Calculated properties

Nb2VC2 [R-3m] was studied in DFT (r2SCAN), where its E_form equals -0.6 eV/atom.

Within DFT (r2SCAN), NaCu6In6 (110) [Immm] is found to have an E_surf of 0.8 J/m2.

MgTaO4 [P-1] was studied in r²SCAN+rVV10, where its magnetic moment per atom equals 0.0 μ_B/atom.

Within DFT (r2SCAN), GdNi2Ga [Pmma] (remark: the magnetic order is undecided) is found to have a magnetic moment per atom of 0.0 μ_B/atom.

Within DFT (r2SCAN), BaHfN2 [P4/nmm] is found to have a mass per unit volume of 7.96 g/cm³, a decomposition energy (negative if stable) of -115 meV per atom and an atomisation energy per atom of 6.09 eV/atom.

BiZn8Sc15O32 [R-3m] was studied in r²SCAN, harmonic, where its lowest Γ-point optical phonon frequency (r2SCAN, negative if imaginary) equals 64 cm^-1, its max. phonon frequency at q = 0 (r2SCAN, without NAC) equals 625 cm^-1, its lowest phonon frequency at cell-doubling wave vectors from r2SCAN (negative values denote imaginary modes) equals 54 cm^-1, its most negative vibrational frequency with the r2SCAN meta-GGA (0 if all frequencies are real) equals 0 cm^-1, its upper limit of the r2SCAN phonon spectrum equals 663 cm^-1 and its first moment of the normalized r2SCAN phonon density of states equals 346 cm^-1.

Within DFT (r2SCAN), ErAgSe2 [P212121] is found to have an E_form of -1.4 eV/atom.

Within DFT (r2SCAN), MnPdSb6 [C2/m] is found to have an E_form of -0.2 eV/atom.

MnAl4 [I4/m] was studied in r²SCAN, from the Fermi surface, where its ⟨ħω_p⟩ equals 3.92 eV.

Within hybrid DFT (HSE06), thallium zinc phosphate [P2_1] is found to have a magnetic moment per atom of 0.0 μ_B/atom.

NaSr2Ga7 [C222] was studied in DFT (r2SCAN), where its E_form equals -0.4 eV/atom.

HoCuAl (11-21) [P-62m] was studied in DFT (r2SCAN), where its Ead of F using r²SCAN equals -2.927 eV.

Within r²SCAN+rVV10, Li2AgSn2 [I41/amd] is found to have a mass per unit volume of 5.76 g/cm³, a decomposition energy (negative if stable) of -28 meV per atom, an atomisation energy per atom of 2.99 eV/atom and a total DOS at the Fermi energy of 0.22 per eV per atom.

Within hybrid DFT (HSE06), Ag16Sn7RuTe8S16 [P1] is found to have a calculated band-gap energy of 1.1 eV.

Sr4ZrN4 [P-1] was studied in hybrid DFT (HSE06), where its calculated direct gap Eg^dir equals 1.92 eV.

Within DFT (r2SCAN), LiEu3O4 [Pnma] is found to have a bulk modulus K of 99 GPa.

Pt5Se8 [F-43m] was studied in DFT (r2SCAN), where its volume per atom equals 22 A^3/atom.

YNiGa3Ge [I4mm] was studied in r²SCAN+rVV10, where its bulk modulus K equals 97 GPa.

Within evGW0 from r²SCAN, Zn3Ta2O8 [C2/c] is found to have an Eg^dir (evGW₀) of 6.18 eV. In experiments on it, the band gap is 4.5 eV (powder, UV-Vis diffuse reflectance).

Within DFT (r2SCAN), InAs2Se6 [C2/c] is found to have a magnetic moment per atom of 0.0 μ_B/atom.

Within r²SCAN+rVV10, o'-phosphorus pentoxide is found to have a mass per unit volume of 2.98 g/cm³, a decomposition energy (negative if stable) of -256 meV per atom and an atomisation energy per atom of 5.21 eV/atom. Experiment gives it a density of 2720 kg/m³, or 2.72 g/cm³ (layer form). Experiment gives P4O10 (phase not stated) a cohesive energy of 6734.3 kJ/mol (enthalpy of atomisation at 298.15 K).

Within hybrid DFT (HSE06), Na3BrCl2 [P-3m1] is found to have a calculated band-gap energy of 5.5 eV.

Ra4Ge2O [P21/m] was studied in DFT (r2SCAN), where its E_form equals -1.0 eV/atom.

Within DFT (r2SCAN), Y3AgN (210) [Pm-3m] is found to have an E_surf of 1.3 J/m2.

Ti4CO [R-3m] was studied in DFT (r2SCAN), where its modulus of rigidity equals 36 GPa and its Young's modulus equals 100 GPa.

Within DFT (r2SCAN), Hf15MoO32 [Cm] is found to have a volume per atom of 10 A^3/atom.

La6P5 [C2/m] was studied in r²SCAN+rVV10, where its mass per unit volume equals 5.04 g/cm³, its decomposition energy (negative if stable) equals -10 meV per atom, its atomisation energy per atom equals 5.58 eV/atom and its total DOS at the Fermi energy equals 0.42 per eV per atom.

Within hybrid DFT (HSE06), CuCdAlTe3 [C222_1] is found to have a calculated direct gap Eg^dir of 1.91 eV.

Within r²SCAN+rVV10, a neutral Ag vacancy defect (VAg) in Cs3AgSe2 [R-3c] is found to have a net moment change per monovacancy (ΔM_vac) of 1 μB.

TiSnO4 [Cmmm] was studied in hybrid DFT (HSE06), where its HSE06 Fermi surface complexity factor for electrons equals 0.9, its effective mass m* of electrons along the axis of smallest mass from the HSE06 hybrid functional equals 0.60 m_0, its maximum eigenvalue of the electron effective mass tensor at the HSE06 level equals 0.81 m_0, its min[E_CB2(k) − E_CB1(k)] for k near the CBM (HSE06) equals 1.17 eV, its assured electron Fermi-surface complexity factor Nv*K* at the HSE06 level equals 0.9 and its assured electron density-of-states effective mass (HSE06) equals 0.68 m_0.

Within HSEsol, MoBe8Sn4Si3As16 [I-4] is found to have a magnetic moment per atom of 0.1 μ_B/atom.

Within DFT (r2SCAN), a neutral O vacancy defect (VO) in LuTiTaO6 [P2_1/c] (μ_O at the O-rich limit) is found to have a defect formation enthalpy ΔHf of 6.1 eV.